DFT results

## copper aluminum telluride (space group #166)
GGA-PBE results
average volume per atom: 22.7 Å3/atom

## Si3Ge (space group C2)
MACE-MPA-0 (machine-learned potential) results
average volume per atom: 18.7 Å3/atom

## Ag2Au2BiK8Sb3 (space group #8)
PET-OMat-S+D3(BJ) (machine-learned potential) results
average volume per atom: 32.9 Å3/atom

## PbVSe3 (lead vanadium selenide) (space group #194)
GGA-PBE results
average volume per atom: 23.4 Å3/atom

## In2Sc3AlN6 (indium scandium aluminum nitride) (space group #8)
GGA-PBEsol results
average volume per atom: 11.2 Å3/atom

## Fe2ZrSi2 (space group I4/mmm)
GGA-PBEsol results
average volume per atom: 13.5 Å3/atom

## AuInTe2 (gold indium telluride) (space group #156)
GGA-PBEsol results
average volume per atom: 32.8 Å3/atom

## Cd4Se3S (space group P-43m)
Stillinger-Weber (force field) results
average volume per atom: 27.0 Å3/atom

## ClHg2P3 (space group #15)
GGA-PBEsol results
average volume per atom: 21.6 Å3/atom

## CoAg2Cu (space group Ama2)
GGA-PBEsol results
average volume per atom: 13.9 Å3/atom

## PdPtGe2 (palladium platinum germanide) (space group #26)
GGA-PBEsol results
average volume per atom: 16.0 Å3/atom

## Ga3Ge4Te4Tl (space group #8)
PBE+D3(BJ) results
average volume per atom: 28.6 Å3/atom

## In2Ga2AlSb5 (indium gallium aluminum antimonide) (space group #160)
GGA-PBE results
average volume per atom: 32.6 Å3/atom

## Zn12SeSTe10 (space group P1)
GGA-PBEsol results
average volume per atom: 26.6 Å3/atom

## RhCo (space group P-6m2)
GGA-PBEsol results
average volume per atom: 12.3 Å3/atom

## SSe5Zr3 (space group #8)
PBE+D3(BJ) results
average volume per atom: 24.0 Å3/atom

## In3Ga3AsPSb4 (space group Cm)
GGA-PBE results
average volume per atom: 30.2 Å3/atom

## Cd3Zn2Se4Te (space group Cm)
GGA-PBE results
average volume per atom: 28.4 Å3/atom

## BrCl3Hf2N4Ti2 (space group #6)
SevenNet-0+D3(BJ) (machine-learned potential) results
average volume per atom: 18.4 Å3/atom

## cadmium(II) telluride
RPBE results
average volume per atom: 37.9 Å3/atom
experiment: volume 34.01 Å³/atom (diffraction)

## anatase-type stannic oxide (space group #141)
MACE-MPA-0 (machine-learned potential) results
average volume per atom: 14.1 Å3/atom
experiment: SnO2 (P42/mnm): volume 11.91 Å³/atom (diffraction)

## wurtzite Si0.5Ge0.5 (space group #186)
GGA-PBE results
average volume per atom: 21.9 Å3/atom

## B20 CoSi (space group P213)
SevenNet-l3i5 (machine-learned potential) results
average volume per atom: 10.9 Å3/atom

## LaYAl2O6 (lanthanum yttrium aluminum oxide) (space group #123)
MACE-MPA-0 (machine-learned potential) results
average volume per atom: 10.7 Å3/atom